According to DFT (r2SCAN), Pb2SnSe2Te (space group No. 156) has a calculated smallest direct gap of 0.462 eV. According to hybrid DFT (HSE06), ordered AlAs0.5Sb0.5 (space group No. 115) has a calculated band gap of 1.43 eV. According to DFT (PBEsol), Sc2YN3 (space group I4/mmm) (on the lattice of Sc2InN3) (remark: without LO-TO splitting) has a highest zone-center phonon of 604 cm-1. At the AM05 level, Si2GeP4 (space group No. 11) shows a calculated band gap of 0.00 eV. At the hybrid DFT (HSE06) level, zincblende indium antimonide (space group No. 216) (+2% biaxial (111) strain at constant perpendicular cell length) (remark: doubtful: the gap is so narrow that the bands may be crossed or inverted) shows a calculated band gap of 0.05 eV. As measured, unstrained InSb (cubic, F-43m) has a band gap of 0.18 eV (300 K). At the GW (G₀W₀@PBEsol) level, cuprite cuprous oxide shows a calculated smallest direct gap of 1.157 eV. As measured, it has a band gap of 2.1 eV (298 K). According to RPBE, CuAu-ordered Ga0.5Al0.5N ((001) biaxial strain, ε = +1%) has an energy relative to the unstrained cell of 1.791 meV/atom and a mean in-plane stress, positive in tension of 2.444 GPa. At the PET-OMAD-S (machine-learned potential) level, Cu4NaSe3 (space group No. 123) shows a volume of 17.7 Å³/atom. At the PBE0@PBE level, stishovite (silica) shows a calculated band gap of 8.59 eV. As measured, it has an optical gap of 8.75 eV (single crystal, 290 K, optical absorption threshold). At the MACE-MPA-0 (machine-learned potential) level, AlAgPd2Li4 (space group No. 166) shows a formation energy of -0.36 eV/atom. At the SevenNet-l3i5 (machine-learned potential) level, tungsten triselenide (space group No. 191) shows a volume of 30.9 Å³/atom. According to DFT (PBEsol), Cd3Na2Te4 (space group No. 215) has a bulk modulus of 29 GPa. At the DFT (PBE) level, InAuO (space group Cmme) shows a formation energy of -0.29 eV/atom. At the MACE-MPA-0 (machine-learned potential) level, SrFe2HfO6 (space group R3) (remark: without LO-TO splitting) shows a highest zone-center phonon of 617 cm-1. At the PET-OMat-S (machine-learned potential) level, NiTmAs (space group No. 216) shows a bulk modulus of 109 GPa. According to DFT (PBE), ordered GeS0.5Se0.5 (space group No. 25) (remark: without LO-TO splitting) has a highest zone-center phonon of 220 cm-1. According to DFT (PBE), TaNbN2 (space group Imm2) has a volume of 10.9 Å³/atom. At the MACE-MPA-0+D3(BJ) (machine-learned potential) level, Zr2SrBaO6 (space group No. 65) shows an energy relative to the Amm2 structure of -5.68 meV/atom. According to optB88-vdW, ordered Cd0.5Hg0.5Se (space group No. 156) (uniaxial strain ∥ [1-100]: +2.4%, transverse dimensions constant) has a lowest optical phonon at the zone centre (negative if imaginary) of 27.16 cm⁻¹. According to DFT (PBE), NbTaO5 (space group No. 74) has a volume of 14.1 Å³/atom. At the DFT (PBEsol) level, InBPAs (space group R3m) shows a lattice constant a of 3.738 Å, a lattice constant c of 19.01 Å, a density of 5.014 g/cm³ and a mean distance to the nearest neighbour of 2.141 Å. At the PET-MAD-S 1.6 (machine-learned potential) level, half-Heusler hafnium nickel tin (under uniaxial strain of -3% in the [111] direction) shows a lowest optical phonon at the zone centre (negative if imaginary) of 173.2 cm⁻¹. At the rev-vdW-DF2 level, SrIn2SbP (space group P63mc) (+0.5% uniaxial strain along [0001]) shows an energy relative to the unstrained cell of 0.143 meV/atom and a uniaxial stress, positive in tension of 0.311 GPa. According to DFT (LDA), Al3Ga3Ni2Pt2 (space group No. 6) ((001) biaxial strain, ε = -1.5%) has a density of states within about 0.2 eV of the Fermi level of 0.230 states/eV per atom. At the DFT (PBE) level, HfSiC2 (space group No. 160) (under uniaxial strain of +0.5% in the [1-100] direction) shows a calculated smallest direct gap of 1.268 eV. According to LDA (VWN), D022 niobium trialuminide has a density of states within about 0.2 eV of the Fermi level of 0.134 states/eV per atom. According to PBE0@PBE, cubic BaZrO3 (space group Pm-3m) (+1.2% biaxial strain in the (110) plane) has a calculated band gap of 5.55 eV. In the lab, unstrained BaZrO3 (cubic perovskite, Pm-3m) shows a band gap of 4.76 eV (UV-visible transmittance). At the EAM (force field) level, WTi (space group No. 221) shows a volume of 16.6 Å³/atom. At the DFT (r2SCAN) level, ReMo3S8 (space group No. 187) (remark: doubtful: it includes the strain energy of another functional's geometry) shows a formation energy of -0.80 eV/atom. At the DFT (r2SCAN) level, rutile NiF2 (space group P42/mnm) shows a largest spin moment on one atom of 1.739 μB. In experiments on it, the ordered moment is 2 μB (tetragonal, for Ni, 23 K). At the DFT (PBEsol) level, Pt5W2Ta3 (space group No. 123) shows a lattice constant a of 2.758 Å, a lattice constant c of 20.40 Å, a density of 20.17 g/cm³, a mean distance to the nearest neighbour of 2.758 Å, a shortest distance from Pt to its first shell of neighbours of 2.758 Å and a longest distance from Pt to its first shell of neighbours of 2.852 Å. According to PBE+U, Cr5Na4O12 (space group No. 147) has a formation energy of -1.96 eV/atom.